First-principles data

ordered InP0.4As0.6 (space group I-4m2, no. 119) / DFT (LDA) / atomic volume 26.1 A^3/atom
MoAs2 (space group C2/m) / optPBE-vdW / atomic volume 17.6 A^3/atom; vs expt.: MoAs2 (C2): volume 16.77 Å³/atom (diffraction)